GeHfNiSi (No. 31) was studied in PBEsol, where its formation energy from the elements equals -0.5 eV/atom.
Within optB86b-vdW, a sheet of Mo2SSe3 (-1.6% biaxial strain in its plane) (remark: doubtful) is found to have an electron affinity χ of 4.2 eV.
Within PBE, Ta2PtCu (P4/mmm) is found to have a D(E) averaged from about 0.2 eV below to about 0.2 eV above E$_F$ of 0.906 states/eV per atom.
Within PBE0, CaZn2P2 (P-3m1) (-1.5% biaxial strain in the (10-10) plane) is found to have a calculated direct gap E$_g$,dir of 2.628 eV.
ordered Mg$_{0.5}$Zn$_{0.5}$HfO$_3$ (No. 146) was studied in MACE-MPA-0 (machine-learned potential) (remark: without LO-TO splitting), where its highest phonon wavenumber at q = 0 (without LO–TO splitting) equals 625 cm⁻¹.
Within PET-OMat-S (machine-learned potential), Ba$_2$O$_6$SnTi (No. 225) (biaxially strained by +2.4% in the (001) plane) (remark: without LO-TO splitting) is found to have a highest phonon wavenumber at q = 0 (without LO–TO splitting) of 687 cm⁻¹.
Within PBEsol, Ni3Cu3Sn2 (Pm) (at 10 GPa) is found to have a longest Sn bond length in the first coordination shell of 2.665 Å and a (V − V$_0$)/V$_0$ of -5.316 %.
ordered SnS$_{0.5}$Se$_{0.25}$Te$_{0.25}$ (No. 6) (biaxially strained by -1% in the (100) plane) was studied in rev-vdW-DF2, where its hole effective mass m$_h$* harmonically averaged over directions equals 0.521 m0, its strain energy equals 0.857 meV/atom and its average in-plane stress (tensile positive) equals -0.482 GPa.
beta-Ge3N4 (P63/m) (+1% biaxial strain in the (0001) plane) was studied in PBE, where its strain energy equals 3.044 meV/atom and its average in-plane stress (tensile positive) equals 3.789 GPa.
Within PBEsol, Ge$_2$PdPt$_3$Si$_2$ (No. 6) (uniaxially strained by +1.6% along [001]) is found to have a volume per atom of 16 Å³/atom.
CdCs$_2$O$_6$SSe (No. 160) was studied in GW (G0W0@PBE), where its calculated direct gap E$_g$,dir equals 5.687 eV.
14H-CSi (No. 156) (biaxially strained by +3% in the (10$\bar{1}$0) plane) was studied in HSE06@PBE, where its calculated E$_g$ equals 2.3 eV. When unstrained CSi (4H, P63mc) is measured, the band gap is 3.26 eV (below 5 K).
Cd$_2$S$_3$Zn (No. 156) was studied in PBE, where its arithmetic mean of the Voigt and Reuss shear moduli equals 20.71 GPa, its modulus of elasticity (Hill average) equals 55.49 GPa, its C$_{11}$ equals 88.35 GPa, its C$_{12}$ equals 41.84 GPa and its C$_{13}$ equals 38.95 GPa.
Within PET-OMAD-S (machine-learned potential), B1 CV (under 3 GPa) is found to have an arithmetic mean of the Voigt and Reuss shear moduli of 183.8 GPa, a modulus of elasticity (Hill average) of 458.9 GPa, a C$_{11}$ of 623.4 GPa, a C$_{12}$ of 143.9 GPa, a C$_{44}$ of 153.7 GPa and a Poisson's ratio (Voigt–Reuss–Hill average) of 0.248. As measured, CV (Fm-3m) at ambient pressure has a shear modulus of 157 GPa (298 K), a Young's modulus of 422 GPa and a Poisson's ratio of 0.22 (298 K).
Within LDA, ordered SnS$_{0.5}$Se$_{1.5}$ (No. 164) (+2% axial strain along [1$\bar{1}$00] at fixed cross-section) is found to have a calculated direct gap E$_g$,dir of 0.603 eV.
Within MACE-MPA-0 (machine-learned potential), BiLa$_2$O$_6$Ti (No. 123) (remark: without LO-TO splitting) is found to have a highest phonon wavenumber at q = 0 (without LO–TO splitting) of 681 cm⁻¹.
FeSe (P63/mmc) (on the lattice of MnSe) was studied in LDA, where its magnetic moment per atom equals 0.0 μB per atom.
Within PBE+D3(BJ), CuIn$_{2}$AsS$_{2}$ (#119) (keeping the CuIn$_{2}$SbS$_{2}$ lattice) (remark: doubtful: differences from other cells or methods may come from unequal k-meshes, smearings or other settings) is found to have a lowest optical-branch frequency at the BZ center (negative for an imaginary mode) of -34.91 cm⁻¹.
Within PBE, AlO$_6$Pb$_2$Ta (No. 123) is found to have a hole effective mass m$_h$* harmonically averaged over directions of 0.472 m0.
Within r2SCAN, scheelite O$_4$SrW (No. 88) (biaxially strained by -1.5% in the (001) plane) is found to have a calculated direct gap E$_g$,dir of 4.877 eV.
Within LDA+SOC, Ga3N2Sb (P3m1) (+0.75% biaxial strain in the (0001) plane) (remark: doubtful: the k-mesh, or the interpolation on it, may be too coarse) is found to have a D(E) averaged from about 0.2 eV below to about 0.2 eV above E$_F$ of 0.186 states/eV per atom.
Na2SeO4 (Fddd) (+2.4% uniaxial strain along [001]) was studied in PBE, where its a-axis length equals 6.144 Å, its unit cell dimension b equals 10.32 Å, its lattice constant c equals 13.08 Å, its mass density equals 3.026 g/cm3, its average nearest-neighbour interatomic distance equals 1.892 Å and its d$_{min}$(O–first shell) equals 1.677 Å. In the lab, Na2SeO4 (Fddd) shows a = 6.099, b = 10.163, c = 12.59 Å (diffraction, on the paper's own axes). In the lab, unstrained Na2SeO4 (orthorhombic, Fddd) shows a density of 3.213 g/cm³ (290.55 K).
Within PBE, Co$_2$PtSi$_6$ (No. 164) is found to have a formation energy from the elements of -0.5 eV/atom.
CdHgSTe (P4/mmm) was studied in SevenNet-0 (machine-learned potential), where its volume per atom equals 26 Å³/atom.
Within LDA, ordered Sn$_{0.5}$Ge$_{0.5}$O (No. 31) is found to have a hole effective mass m$_h$* harmonically averaged over directions of 0.617 m0.
ordered Mg$_{0.25}$Zn$_{0.75}$O (No. 121) was studied in PBEsol, where its a-axis length equals 4.556 Å, its lattice constant c equals 9.107 Å, its mass density equals 4.998 g/cm3 and its average nearest-neighbour interatomic distance equals 1.971 Å.
Within PET-OMAD-S (machine-learned potential), Ta2O5 (Pmmn) (+2.25% uniaxial strain along [010]) (remark: doubtful) is found to have a strain energy of 5.248 meV/atom and a uniaxial normal stress (compression negative) of 5.436 GPa.
Al$_6$CoCu$_2$ (No. 164) was studied in r2SCAN, where its D(E) averaged from about 0.2 eV below to about 0.2 eV above E$_F$ equals 0.375 states/eV per atom.
Within LAK, cubic O$_3$SrTi (No. 221) (uniaxially strained by -0.5% along [001]) is found to have a strain energy of 0.379 meV/atom and a uniaxial normal stress (compression negative) of -1.489 GPa.
B$_2$GaP$_3$ (No. 36) (biaxially strained by +2.4% in the (100) plane) was studied in PBEsol, where its volume per atom equals 15 Å³/atom.
ordered ZnScAl$_{0.5}$Ga$_{0.5}$O$_4$ (No. 6) was studied in MACE-MPA-0 (machine-learned potential), where its lowest optical-branch frequency at the BZ center (negative for an imaginary mode) equals 97.49 cm⁻¹.
ordered Cd$_{0.75}$Hg$_{0.25}$S$_{0.25}$Te$_{0.75}$ (No. 6) (+1% biaxial (100) strain at constant perpendicular cell length) was studied in Stillinger-Weber (force field), where its strain energy equals 2.126 meV/atom and its average in-plane stress (tensile positive) equals 1.065 GPa.